First-principles data

According to PBE+D3(BJ), monoclinic N$_4$PbSi$_2$ (Pm) (remark: doubtful: it includes the strain energy of another functional's geometry) has a formation energy of -0.22 eV/atom.

At the revTPSS level, a sheet of monoclinic ordered W$_{0.5}$Mo$_{0.5}$Te$_2$ (Cm) (layer number N = 1) shows an electron affinity of 3.84 eV.

According to SevenNet-0 (machine-learned potential), orthorhombic CaI$_2$ (calcium iodide) (Pnnm) has a formation energy of -1.75 eV/atom. Experiment gives CaI2 (P-3m1) a formation enthalpy of -533.5 kJ/mol (single crystal, 298 K).

At the DFT-PBEsol level, monoclinic Al$_6$AsP$_5$ (Cm) shows a hole mass (harmonic mean over directions) of 0.326 m_e and an energy of mixing from AlP and AlAs in the F-43m structure of 2.625 meV/atom.

According to DFT-PBEsol, orthorhombic B$_2$FeNi (010) (Amm2) (8.6 Å slab) has a density of states within about 0.2 eV of the Fermi level of 0.567 states/eV per atom, a spin polarisation near the Fermi level of -23.17 % and a largest spin moment on one atom of 1.866 μB.

At the DFT-PBEsol level, the (010) surface of PdAg2ZnAl4 (Amm2) (7.4 Å film) shows a density of states within about 0.2 eV of the Fermi level of 0.315 states/eV per atom.

According to DFT-PBEsol, orthorhombic CoSiTi (010) (Pnma) (7.3 Å slab) has a density of states within about 0.2 eV of the Fermi level of 0.947 states/eV per atom.

At the DFT-PBE level, Bi substituting for Te (site 2 of 4) in PbSn4SeTe4 (Fmm2) (1 in 12) shows a lattice constant c of 32.26 Å, a mean distance from the doped site to its 6 nearest neighbours of 3.195 Å and a change in volume per atom of -0.567 %.

According to DFT-PBEsol, the (11-20) surface of CdPb (P-6m2) (10.2 Å film) (remark: doubtful) has a density of states within about 0.2 eV of the Fermi level of 0.429 states/eV per atom.

According to r²SCAN+rVV10, a sheet of monoclinic Bi$_4$GeSnTe$_8$ (C2/m) (2-layer) has an electron affinity of 4.30 eV.

At the DFT-PBEsol level, Mn substituting for Mg in MgNiH2 (P4/mmm) (under +1% of biaxial strain in the (001) plane (on the ordered crystal's own axes), 1 in 8) (remark: doubtful) shows a net spin moment of the cell of 3.535 μB.

At the DFT (LDA) level, substitutional As on the Si site ($\mathrm{As_{Si}}$) (site 2 of 5) in monoclinic Ge$_9$Si$_5$ (Cm) (substituted fraction x = 1/15) (remark: doubtful: it includes the strain energy of another functional's geometry) shows a substitution energy of 0.62 eV.

At the HSE06@PBE level, a sheet of MoSeTe (P-3m1) (2 layers) shows a calculated band gap of 1.49 eV.

At the HSE06@PBE level, the (110) surface of diamond cubic Si (Fd-3m) (15.5 Å film, hydrogen-capped) shows an electron affinity of 3.48 eV.

According to DFT (r2SCAN), trigonal AlGaInP$_3$ (11-20) (P3m1) (7.9 Å slab) has an electron affinity of 4.09 eV.

According to hybrid DFT (HSE06), a neutral vacancy on the S sublattice ($\mathrm{V_{S}}$) (site 1 of 4) in a sheet of Mo$_3$S$_4$Te$_2$ (cell size N$_{atoms}$ = 27) (remark: doubtful) has an electron affinity of 3.54 eV.

At the PBE+rVV10L level, a (010) slab of orthorhombic Ta$_2$O$_5$ (tantalum pentoxide) (Cmmm) (19.7 Å slab) shows an ionization energy of 5.62 eV.

At the DFT-PBE level, the (11-20) surface of Ge3C (P3m1) (7.2 Å film) (remark: doubtful: the gap is so narrow that the bands may be crossed or inverted) shows a calculated smallest direct gap of 0.330 eV.

According to DFT-PBEsol, substitutional Bi on the Ti site ($\mathrm{Bi_{Ti}}$) in a sheet of TiSe$_2$ (titanium diselenide) (Bi doping level: 8.33%) has a density of states within about 0.4 eV of the Fermi level of 0.259 states/eV per atom.

At the DFT-PBE level, substitutional Mg on the Ga site ($\mathrm{Mg_{Ga}}$) in beta-AlGaO$_3$ (C2/m) (Mg doping level: 16.7%) shows a lattice constant a of 12.24 Å, a lattice constant b of 2.996 Å, a lattice constant c of 5.793 Å, a mean distance from the doped site to its 4 nearest neighbours of 1.940 Å and a change in volume per atom of 0.886 %.

At the DFT-PBE level, hexagonal manganese antimonide shows a volume of 20.3 Å³/atom. When it is measured, the volume is 21.42 Å³/atom (diffraction).

According to DFT-PBEsol, MnP-type palladium monogermanide (001) (9.3 Å slab) has a work function of 4.57 eV.

At the WC level, tetragonal CuKMnS$_2$ (100) (I-4m2) (5.8 Å slab) shows a net magnetic moment of 0.88 μB/atom.

According to DFT (LDA), a sheet of HfS$_2$ (hafnium disulfide) has an electron affinity of 5.40 eV.

At the DFT-PBE level, a neutral W-on-Zr antisite in HfZrW4 (F-43m) (24-atom cell) shows a density of states within about 0.4 eV of the Fermi level of 0.474 states/eV per atom.

At the DFT-PBEsol level, tetragonal AuORb (110) (I4/mmm) (20.9 Å slab) shows a mean distance to the nearest neighbour of 2.283 Å, a distance between the film's outermost nuclei of 18.35 Å and a shortest distance between two atoms of 2.022 Å.

At the DFT (r2SCAN) level, a neutral vacancy on the Mg sublattice ($\mathrm{V_{Mg}}$) in tetragonal ordered Mg$_{0.5}$Zn$_{0.5}$O (P-4m2) (cell size N$_{atoms}$ = 32) shows a calculated widest gap near the Fermi level of 2.303 eV and a calculated gap between filled and empty levels of 0.000 eV. When Mg0.5Zn0.5O (alloy) is measured, the band gap is 4.5 eV (film).

According to PET-MAD-S 1.6 (machine-learned potential), a sheet of SSe$_4$Te$_3$Zr$_4$ (remark: doubtful: the cell and its end members may not have kept one structure) has an energy of mixing from ZrSSe and ZrTeSe as such sheets of -1.174 meV/atom.

According to HSE06@PBE, tetragonal ordered Ba$_{0.5}$Sr$_{0.5}$F$_2$ (100) (P4/nmm) (4.2 Å slab) has an ionization energy of 8.64 eV.

According to HSE06@PBE, zircon-type ZrSiO$_4$ (110) (9.3 Å slab) has an electron affinity of 2.55 eV.

At the DFT-PBE level, trigonal C$_2$PbSi (11-20) (P3m1) (3.4 Å slab) shows a mean distance to the nearest neighbour of 1.918 Å, a distance between the film's outermost nuclei of 2.403 Å and a shortest distance between two atoms of 1.748 Å.

At the PBE+D3(BJ) level, a neutral vacancy on the S sublattice ($\mathrm{v_{S}}$) (site 2 of 4) in orthorhombic Mo$_2$S$_8$VW (Imm2) (cell size N$_{atoms}$ = 24) shows a density of states within about 0.4 eV of the Fermi level of 0.226 states/eV per atom, a spin polarisation near the Fermi level of -4.29 %, a net spin moment of the cell of 1.302 μB and a largest spin moment on one atom of 0.371 μB.